DFT results

When a niobium substitutional on tungsten (next to 4 Mo and 4 W) in Ta2W3Mo2 intermetallic (space group #42) (16.7% Nb doping) is calculated with PBE, the electronic DOS in a window of about ±0.4 eV centered on the Fermi energy is 0.560 states/eV per atom.
We ran PET-OMAD-S (machine-learned potential) on GeSiN2O (space group #8) and found that its mean atomic volume is 13 Å³/atom.
We ran revTPSS on the (1 0 0) face of MgZnO2 (magnesium zinc oxide) (space group #59) (thickness t = 4.6 Å) and found that its workfunction is 4.5 eV.
We ran HSE06 on the (1 1 1) face of vacancy-ordered double perovskite cesium tellurium chloride (space group #225) (thickness t = 12.5 Å) and found that its valence band maximum below the vacuum level is 6.7 eV.
When a bromine substitutional on iodine in KNaI2 (potassium sodium iodide) (space group #166) (1 out of 14) is calculated with PBEsol, the calculated max. energy gap near E_F is 3.670 eV and the calculated occupied-unoccupied gap is 3.670 eV.
We ran optB88-vdW on WAl2 intermetallic (space group #65) and found that its electronic DOS in a window of about ±0.2 eV centered on the Fermi energy is 0.566 states/eV per atom.
When the neutral selenium vacancy (site 3 of 3) in Pt2SSe3 (space group #6) (supercell size: 24 atoms) is calculated with PBE+D3(BJ), the mean radial shift ⟨Δr⟩ of the defect's first neighbours (negative if inward) is -0.011 Å and the maximum host-atom displacement is 0.094 Å.
We ran rigid-ion Morse (force field) on SnSiGeO6 (space group #1) and found that its bulk modulus B_0 is 13 GPa.
When a (110)-oriented slab of tin dioxide (~7 Å thick, outermost Sn replaced by Hf) is calculated with LDA, the valence band maximum below the vacuum level is 6.2 eV.
When aluminum niobate (space group #4) is calculated with PBEsol, the formation energy is -2.8 eV atom⁻¹.
We ran LDA on PdAu (space group P4/nmm) (remark: doubtful: it includes the strain energy of another functional's geometry) and found that its formation energy is 0.0 eV atom⁻¹.
When the (1 0 0) face of rutile ruthenium dioxide (thickness t = 6.7 Å) is calculated with PBE, the workfunction is 5.7 eV. When RuO2 (P42/mnm) is measured, the work function is 4.9 eV.
When a 2D form of yttrium monochloride (space group #166) (2 ML) is calculated with LDA, the electronic DOS in a window of about ±0.2 eV centered on the Fermi energy is 1.755 states/eV per atom.
We ran PBEsol on CsCNS (space group #62) and found that its calculated band-gap energy is 4.2 eV.
When CdZn3S2Se2 (space group #35) is calculated with PBEsol, the mean atomic volume is 22 Å³/atom.
When GaPO4 (space group C2221) is calculated with PBEsol, the calculated band-gap energy is 4.6 eV. When GaPO4 (P3121) is measured, the band gap is 7.1 eV.